crystal	space group	case	theory	result	measured
CdIn4I2Br4	P4/mnc	-	r2SCAN+rVV10	ρ 5.35 g/cm3; energy relative to competing phases 23 meV atom⁻¹; cohesive energy 2.61 eV atom⁻¹	-
Tl2Ac2CdSe5	P3m1	-	DFT (r2SCAN)	ρ 6.79 g/cm3; energy relative to competing phases 27 meV atom⁻¹; cohesive energy 3.95 eV atom⁻¹	-
LuSeF	Pmmn	-	r2SCAN+D4	magnetization M 0.0 μB per atom	-
LiNbRhTl	F-43m	-	DFT (r2SCAN)	ρ 10.53 g/cm3; energy relative to competing phases 135 meV atom⁻¹; cohesive energy 4.10 eV atom⁻¹	-
BeTiO3 (beryllium titanate)	Amm2	-	DFT (r2SCAN)	formation energy per atom -3.1 eV atom⁻¹	-
NaGa2	P4/nmm	-	DFT (r2SCAN)	formation energy per atom -0.1 eV atom⁻¹	-
Ca2AuAs	Fm-3m	-	r2SCAN, of the electrons alone, at long wavelengths	index of refraction 5.240; n_max − n_min 0.000	-
Cd(OH)2	Cm	-	evGW0	calculated energy gap 4.1 eV	Cd(OH)2 (P-3m1): band gap 4.45 eV (nanostructure, 40 nm, optical absorption)
Li2BeSbH	R3m	-	hybrid DFT (HSE06)	calculated energy gap 2.0 eV	-
Na5PS4Cl2	Amm2	-	DD-RSH-CAM	calculated energy gap 5.5 eV	-
SrP	P-62m	-	r2SCAN+rVV10 with independent particles and r2SCAN+rVV10's gap, at long wavelengths	Δn(ω→0) in the IPA 0.528; index of refraction n(λ → ∞) at the independent-particle level 2.72	-
Li3WO3N	P63mc	-	hybrid DFT (HSE06)	calculated energy gap 5.8 eV	-
Li4H3F	P3m1	-	r2SCAN, for one domain at 0 K	magnitude of the longitudinal piezoelectric coefficient d33 along c 61.1 pC/N	-
NbPO5 (niobium oxyphosphate)	P-1	non-spin-polarized	DFT (r2SCAN)	cell volume per atom 14 Å^3/atom	NbPO5 (P4/n): volume 11.97 Å³/atom (diffraction)
ZrBi	Pm-3m	-	r2SCAN+rVV10	cell volume per atom 24 Å^3/atom	ZrBi (Cmcm): volume 24.80 Å³/atom (293 K, diffraction)
LiAl2B4	Immm	-	linear response in r2SCAN	λep 0.24	-
GaBr (gallium(I) bromide)	P-3m1	-	r2SCAN+rVV10	magnetization M 0.0 μB per atom	-
NiGe3P4	P-43m	-	hybrid DFT (HSE06)	calculated minimum vertical gap between the valence and conduction bands 0.42 eV	-
BaCuScSe3	Cmcm	-	DFT (r2SCAN)	magnetization M 0.0 μB per atom	-
YOTeBr	P4/nmm	-	r2SCAN+rVV10, for the best-conducting or the mean polarisation	ħω at interband Im ε = 1 (best-conducting or mean polarization) 1.31 eV; ħω_p of the lowest plasmon (most conductive polarisation or polarisation average) 15.86 eV	-
HfZrSe3S3	Pm	-	DFT (r2SCAN)	high-frequency dielectric constant 8.77	-
Q-phase sodium niobate	-	-	DFT (r2SCAN)	high-frequency dielectric constant 5.02	-
Li3MgPd2Ge2	R-3m	-	DFT (r2SCAN)	magnetization M 0.0 μB per atom	-
RaBaSn2O6	P4/mmm	-	r2SCAN, averaged at 300 K	⟨mh*⟩ 2.05 m_0	-
NaTl2GaF6	Fm-3m	temperature: 300	DFT (r2SCAN)	LTC in the direction of easiest heat flow at 300 K from the phonon Boltzmann equation at the r2SCAN level 0.89 W/m-K; minimum principal component of κph(300 K) from the BTE at the r²SCAN level 0.89 W/m-K; κL anisotropy (max/min) at 300 K from the r²SCAN phonon BTE 1.00; direction-averaged phonon thermal conductivity of the isotopically pure crystal at 300 K from the Boltzmann transport equation with r2SCAN 0.89 W/m-K; r2SCAN Boltzmann-equation mean phonon linewidth relative to frequency at 300 K 7.8 %; off-diagonal share of the lattice thermal conductivity at 300 K from r2SCAN Boltzmann transport 22 %	-
LiBiSe2	R-3m	-	DFT (r2SCAN)	ρ 6.38 g/cm3; energy relative to competing phases -14 meV atom⁻¹; cohesive energy 3.05 eV atom⁻¹	-
K5Sb2I	I4/mcm	-	r2SCAN, averaged at 300 K	⟨mh*⟩ 3.18 m_0	-
RaHgTeS	Cmc21	gap: own, wavelength: 589, thickness: 500	r2SCAN with independent particles and r2SCAN's gap, at long wavelengths	index of refraction n(λ → ∞) at the independent-particle level 2.79; Δn(ω→0) in the IPA 0.394	-
CsIn2AsS2	P-4m2	-	DFT (r2SCAN)	r2SCAN starting-point direct band gap 1.24 eV	-
NaAlBr4 (sodium tetrabromoaluminate)	I41/a	-	DFT (r2SCAN)	highest Γ-point phonon frequency without LO–TO splitting 424 cm⁻¹; dominant Raman peak position (120–400 cm⁻¹ window) 206 cm⁻¹; Raman scattering efficiency of the strongest peak in the 120–400 cm⁻¹ range 101.3 10⁻⁹ per cm and steradian; total Raman dS/dΩ (non-LO modes, 120–400 cm⁻¹) 111.0 10⁻⁹ per cm and steradian; peak area of the strongest Raman mode in the 120–400 cm⁻¹ region normalized to the area of the entire spectrum 40 %	-
PaUCo2	C2	-	DFT (r2SCAN)	magnetization M 0.0 μB per atom	-
Mg3Ag12Cd3Al2	R32	wavelength: 633, thickness: 10	DFT (PBEsol)	average C_abs/V of a small sphere in water (λ = 400–700 nm) 12.4 μm² per μm³; average C_abs/V of a small sphere in water (λ = 700–1350 nm) 2.5 μm² per μm³; mean imaginary relative permittivity ε″ due to interband transitions in the 800–2500 nm range 67.5	-